Calculated properties

Compound	Symmetry	Method	Remark	Result	measured
Hg5Cd12GeSe6S12	P1	r²SCAN+rVV10	-	calculated minimum vertical gap between the valence and conduction bands 1.25 eV	-
Y4Mg3S9	I4_1/amd, #141	HSE06 hybrid DFT	-	calculated minimum vertical gap between the valence and conduction bands 3.11 eV	-
GaBP2	I-42d, #122	HSE06 hybrid DFT	-	calculated minimum vertical gap between the valence and conduction bands 1.76 eV; calculated band gap in the presence of spin-orbit coupling 1.62 eV	-
arsenopyrite-type RuSbS	-	HSE06 hybrid DFT	-	calculated minimum vertical gap between the valence and conduction bands 1.72 eV; calculated band gap in the presence of spin-orbit coupling 1.49 eV	-
double perovskite Ba2YBiO6	-	HSE06 hybrid DFT	-	calculated minimum vertical gap between the valence and conduction bands 4.05 eV; calculated band gap in the presence of spin-orbit coupling 4.09 eV; calculated density 7.04 g/cm³; energy above the convex hull of competing phases 7 meV atom⁻¹	-
SrNb2O6	P-31m, #162	HSE06 hybrid DFT	-	calculated minimum vertical gap between the valence and conduction bands 5.31 eV; calculated band gap in the presence of spin-orbit coupling 5.29 eV	SrNb2O6 (P21/c): band gap 4.18 eV (powder, UV-vis diffuse reflectance absorption edge)
In2GaTe3	P-3m1, #164	HSE06 hybrid DFT	-	calculated minimum vertical gap between the valence and conduction bands 0.85 eV; calculated band gap in the presence of spin-orbit coupling 0.74 eV	-
SrH2Te2O8	C2/c, #15	HSE06 hybrid DFT	-	calculated minimum vertical gap between the valence and conduction bands 4.20 eV	-
Sr3LaAlNb4SiO14	P21	HSE06 hybrid DFT	-	calculated minimum vertical gap between the valence and conduction bands 2.42 eV	-
Sr3CuAsTe2	P6_3/mmc, #194	r²SCAN+rVV10	-	calculated minimum vertical gap between the valence and conduction bands 0.90 eV	-
HoOF	Pnma	HSE06 hybrid DFT	4f levels left out	calculated minimum vertical gap between the valence and conduction bands 7.30 eV; calculated band gap in the presence of spin-orbit coupling 7.21 eV	-
ZnGaSbTe	Pmm2, #25	r²SCAN+rVV10	-	calculated minimum vertical gap between the valence and conduction bands 0.52 eV	-